Calculated properties

| Crystal | Space group | System | Theory | Remark | Result | expt. |
|---|---|---|---|---|---|---|
| chalcopyrite magnesium silicon nitride | No. 122 | under uniaxial strain of +3% in the [110] direction | GW (G0W0 from PBE) | - | calculated E<sub>gap</sub> 4.98 eV | unstrained MgSiN2 (Pna21): band gap 5.6 eV (X-ray emission and absorption) |
| GaNbS<sub>4</sub> | No. 187 | - | PBE+D3(BJ) | - | formation energy per atom -0.67 eV atom⁻¹ | - |
| CuPt-ordered Ga<sub>0.5</sub>Al<sub>0.5</sub>As | - | under uniaxial strain of -1.5% in the [0001] direction | PBEsol0 | doubtful: the k-mesh, or the interpolation on it, may be too coarse | calculated E<sub>gap</sub> 2.13 eV | - |
| wurtzite gallium(III) antimonide | - | under uniaxial strain of -0.5% in the [0001] direction | MACE-MPA-0+D3(BJ) (machine-learned potential) | without LO-TO splitting | top zone-centre optical mode 215 cm⁻¹ | GaSb (F-43m): highest zone-centre phonon 226 cm⁻¹ (by Raman scattering, on a bulk sample) |
| WMo3Se3Te5 | Pm | -1.5% biaxial strain in the (001) plane | GGA-PBE | - | electronic DOS in a window of about ±0.4 eV centered on the Fermi energy 0.304 states/eV per atom | - |
| ordered Si<sub>0.5</sub>Ge<sub>0.5</sub>O<sub>2</sub> | No. 4 | - | PBE+D3 | doubtful: it includes the strain energy of another functional's geometry | formation energy per atom -2.12 eV atom⁻¹ | - |
| Hf<sub>3</sub>Ti<sub>2</sub>Ga<sub>3</sub> | No. 193 | under biaxial strain of +1.6% in the (0001) plane, other dimensions fixed | r²SCAN | - | maximum site-projected spin moment 0.573 Bohr magnetons | - |
| K₄PbCTe | R3m | lattice fixed to that of K₄PbCSe | PBE+D3(BJ) | - | average distance from each atom to its closest neighbor 2.894 Å; mean distance d<sub>avg</sub> of the 7 nearest atoms from the Te site 3.364 Å | - |
| InGaO<sub>3</sub> | No. 148 | - | GGA-PBE | - | lattice parameter a 5.293 Å; cell parameter along the c axis 14.27 Å; theoretical density 6.692 g/cm³; average distance from each atom to its closest neighbor 2.009 Å | - |
| silver monofluoride (AgF) | No. 225 | using the NaF cell parameters | r²SCAN | - | mean Fermi speed 2.277 10⁵ m/s | - |
| ordered Hf<sub>0.75</sub>Ti<sub>0.25</sub>O<sub>2</sub> | No. 71 | ε<sub>biax</sub> = +1.5% in the (001) plane | GGA-PBEsol | - | lattice parameter a 6.370 Å; b 6.828 Å; cell parameter along the c axis 6.695 Å; theoretical density 8.112 g/cm³; average distance from each atom to its closest neighbor 2.030 Å; shortest Ti–neighbor distance in the first coordination shell 1.976 Å | - |
| W<sub>3</sub>S<sub>4</sub>Se<sub>2</sub> | - | two-dimensional (2D) nanosheet, uniaxially strained by +1.5% along a shortest lattice vector | Stillinger-Weber (force field) | - | E(ε) − E(0) 2.466 meV atom⁻¹; uniaxial stress (tension positive) 1.778 N/m | - |